* Ga2NP (P3m1): PET-OMAD-S (machine-learned potential) (remark: without LO-TO splitting) top zone-centre optical mode 550 cm⁻¹
* zinc-blende InSb (F-43m), at 6 GPa: PBEsol (remark: without LO-TO splitting) top zone-centre optical mode 201 cm⁻¹; vs experiment: InSb (zinc blende, F-43m) at ambient pressure: highest zone-centre phonon = 180 cm⁻¹ (Raman spectroscopy)